First-principles data

Calculations on Ti$_2$BTe (R-3m, no. 166) with HSE06 hybrid DFT yield a volume per atom of 16.0 Å^3/atom.
With GGA-PBEsol, we obtain for AlBN$_2$ (P-4m2, no. 115) (ε_[100] = -3%, uniaxial) a calculated band-gap energy of 2.10 eV.
With M05-2X, we obtain for brookite TiO2 (Pbca) (-1.6% uniaxial strain along [001]) a calculated E$_g$^dir of 7.365 eV. In experiments on unstrained TiO2 (brookite, Pbca), the band gap is 3.0 eV.
With GGA-PBEsol, we obtain for Ti$_2$ZnAl (P4/mmm, no. 123) a Debye temperature from elastic wave velocities of 468.8 K.
With HSE06 hybrid DFT, we obtain for Sc$_3$Ru$_2$Au (P4/mmm, no. 123) a volume per atom of 17.2 Å^3/atom.
Calculations on Ca$_2$Li$_2$SeTeF$_2$ (P4mm, no. 99) with GGA-PBEsol yield a volume per atom of 18.0 Å^3/atom.
With r2SCAN+D3(BJ), we obtain for 2H-TaS$_2$ (P6$_3$/mmc, no. 194) a lattice parameter a of 3.320 Å, a c lattice constant of 12.10 Å, a theoretical density of 7.045 g/cc, a mean distance to the closest neighbouring atom of 2.466 Å, a minimum first-shell distance around S of 2.466 Å and a largest S–ligand distance in the first coordination shell of 2.466 Å. As measured, TaS2 (P63/mmc) has a = 3.34 Å (2H) and a density of 6.86 g/cm³ (hexagonal).
With r2SCAN meta-GGA, we obtain for RuRhP (F-43m, no. 216) a bulk elastic modulus of 253 GPa.
With r2SCAN+D3(BJ), we obtain for Ag5Pd (R32) an E$_{form}$ of -0.05 eV per atom.
With r2SCAN meta-GGA, we obtain for Au3Sn (Pmmn) a density of states within about 0.2 eV of the Fermi energy of 0.233 states/eV per atom.
Calculations on PbTe (P6$_3$/mmc, no. 194) with MACE-MPA-0 (machine-learned potential) yield a volume per atom of 35.8 Å^3/atom. Experiment gives PbTe (Fm-3m) a volume of 33.90 Å³/atom (diffraction).
Calculations on TiCuAl$_6$ (Fm-3m, no. 225) with GGA-PBEsol yield a volume per atom of 15.1 Å^3/atom.